Simulation summary

At5 Cs2 Li3 in C2/m, +3.6% biaxial (100) strain at constant perpendicular cell length by HISS+SOC -> theoretical energy band gap 3.06 eV
V3GaO8 in Cm, -2.4% uniaxial strain along [010] by r2SCANh (remark: doubtful: the cell isn't fully relaxed) -> volume per atom 11.1 Å^3/atom
Au1 Br3 Cl1 K1 Rb1 in Pm by AM05 -> volume per atom 35.1 Å^3/atom
S6 Se1 Te1 Zn8 in Pm by r2SCAN0+SOC -> theoretical energy band gap 3.80 eV
Ga7N2P2As3 in R3m, +0.75% biaxial strain in the (0001) plane by PBEsol (remark: without LO-TO splitting) -> highest phonon wavenumber at q = 0 (without LO–TO splitting) 576 cm⁻¹
F6 Rb1 Tc1 in Fm-3m by LDA -> volume per atom 23.4 Å^3/atom
SrCuSi in P4/nmm by PBEsol -> E_f -0.36 eV atom⁻¹
Si5 Sn1 in Cmc21 by LDA -> volume per atom 23.1 Å^3/atom
Br2 Cl4 K2 Mn1 in I4/mmm, +2.4% biaxial (001) strain at constant perpendicular cell length by r2SCAN+rVV10 -> max. atomic spin moment ms 3.134 μB
CaZrIr2 in P4/mmm, -4.5% biaxial strain in the (001) plane by MACE-MPA-0 (machine-learned potential) -> lowest q = 0 optical phonon frequency ν_opt (minus sign if imaginary) 76.70 cm⁻¹
Cd4 S1 Se2 Te1 in P-4m2 by PET-MAD-S 1.6 (machine-learned potential) (remark: without LO-TO splitting) -> highest phonon wavenumber at q = 0 (without LO–TO splitting) 244 cm⁻¹
Ba5Sb2OSe in P4/mmm by AM05 -> elastic tensor component C13 19.21 GPa, elastic tensor component C33 69.74 GPa, elastic tensor component C44 17.44 GPa, Voigt-Reuss-Hill Poisson ratio ν_VRH 0.254, longitudinal acoustic velocity (polycrystalline average) 3.560 km s⁻¹, shear sound speed (polycrystalline) 2.044 km s⁻¹
CaSnO3 in R-3, -3% uniaxial strain along [11-20] by PBEsol -> volume per atom 13.2 Å^3/atom [experimental value: unstrained CaSnO3 (R-3): volume 13.29 Å³/atom (diffraction)]
K2Na2HfTe4 in C222 by HISS -> volume per atom 43.3 Å^3/atom
Ga1 In1 P1 Sb1 in Pmm2 by PET-OMAD-S (machine-learned potential) -> E_f -0.13 eV atom⁻¹
Ge1 Si1 W2 in P2/m by r2SCAN -> E_f 0.41 eV atom⁻¹
α-Sn, (001)-plane biaxial strain: -1.2% by GFN1-xTB (tight binding) -> volume per atom 34.1 Å^3/atom [experimental value: unstrained Sn (Fd-3m): volume 34.19 Å³/atom (diffraction)]
Mg5 O6 Zn1 in P2/m by PBEsol -> E_f -2.59 eV atom⁻¹
C1 O1 Ta2 in P3m1 by MACE-MPA-0 (machine-learned potential) (remark: without LO-TO splitting) -> highest phonon wavenumber at q = 0 (without LO–TO splitting) 560 cm⁻¹
Bi4Te3S3 in Pmn21, +0.75% shear strain between [010] and [100] by PET-OMAD-S+D3(BJ) (machine-learned potential) (remark: doubtful: it relaxed to a cell whose proportions differ from the given one's by over 8%) -> elastic strain energy 0.066 meV/atom, τ_shear 0.101 GPa
half-Heusler LuPdBi by PET-OMat-S (machine-learned potential) -> lowest q = 0 optical phonon frequency ν_opt (minus sign if imaginary) 109.4 cm⁻¹
C3 Si1 Ti1 W1 in P3m1 by optB88-vdW -> density of electronic states g(E) within roughly 0.2 eV on either side of the Fermi level 0.393 states/eV per atom
CuAgZnSiS4 in I-4 by PET-OMAD-S (machine-learned potential) (remark: without LO-TO splitting) -> highest phonon wavenumber at q = 0 (without LO–TO splitting) 488 cm⁻¹
MgCd2S3 in P3m1, -2% biaxial strain in the (0001) plane by PBEsol -> ε(0) 8.3